- CrNi3 (space group Pmmm), +1% biaxial strain in the (001) plane: PET-OMat-S (machine-learned potential) volume 11 Å³ per atom
- AgCr2O8Sc (space group I-4m2, #119): DFT (PBEsol) volume 12 Å³ per atom
- AlFe2Ir2SnTi2 (space group P-4m2, #115), -1% [110] uniaxial strain: MACE-MPA-0 (machine-learned potential) volume 14 Å³ per atom
- CrPt7 (space group I4/mmm, #139): SevenNet-l3i5 (machine-learned potential) volume 15 Å³ per atom
- Al2Cu3Zn (space group Imma, #74): DFT (PBEsol) volume 13 Å³ per atom
- Ag3AlF8 (space group C222, #21), +2% [100] uniaxial strain: DFT (r2SCAN) volume 16 Å³ per atom
- Bi4As2Se3 (space group P-3m1), +1.5% uniaxial strain along [1-100]: rev-vdW-DF2 volume 28 Å³ per atom
- PtSe6Ti2 (space group C2/m, #12), pressure: 4.5 GPa: rVV10 volume 21 Å³ per atom
- FeLuSi (space group Pnma, #62): DFT (PBEsol) volume 15 Å³ per atom
- La4NiPt3Sn2 (space group Cm, #8): DFT (PBEsol) volume 24 Å³ per atom
- SrCu4Sn2 (space group I4/mcm): hybrid DFT (HSE06) volume 19 Å³ per atom
- Rh3Co13 (space group Cmm2), -2% biaxial strain in the (010) plane: DFT (PBEsol) volume 11 Å³ per atom
- Mo6W (space group C2/m, #12), +1.6% (001) biaxial strain: EAM (force field) volume 16 Å³ per atom
- Na5CuAs2 (space group R-3m): hybrid DFT (HSE06) volume 23 Å³ per atom
- Al5Co2Ir2Rh (space group P4/mmm, #123): hybrid DFT (HSE06) (remark: doubtful) volume 13 Å³ per atom
- Ti4Mn2Rh4Au2Al3Ga (space group Fmm2), +1.5% uniaxial strain along [010]: DFT (PBEsol) volume 14 Å³ per atom
- B6Cr2Sc (space group P6/mmm, #191): hybrid DFT (HSE06) volume 9 Å³ per atom
- rock-salt NSc (space group Fm-3m, #225): DFT (PBEsol) volume 11 Å³ per atom [experimental value: volume 10.94 Å³/atom (diffraction)]
- Al5As4In2Sb3 (space group R3m, #160), +0.75% [0001] uniaxial strain: DFT (r2SCAN) volume 27 Å³ per atom
- Sn3Bi2Se3Te3 (space group C2/m): DFT (r2SCAN) volume 31 Å³ per atom
- HLi (space group P6_3/mmc, #194): DFT (PBEsol) (remark: doubtful) volume 9 Å³ per atom [experimental value: HLi (Fm-3m): volume 8.45 Å³/atom (diffraction)]
- LuSe2 (space group Pma2): DFT (PBEsol) volume 21 Å³ per atom
- ScAl5B2N8 (space group P3m1): PET-OMat-S (machine-learned potential) volume 10 Å³ per atom
- Cl3Sc (space group P6_3/m, #176): SevenNet-l3i5 (machine-learned potential) (remark: doubtful: it relaxed to a cell whose proportions differ from the given one's by over 8%) volume 35 Å³ per atom [experimental value: Cl3Sc (R-3): volume 26.11 Å³/atom (293 K, diffraction)]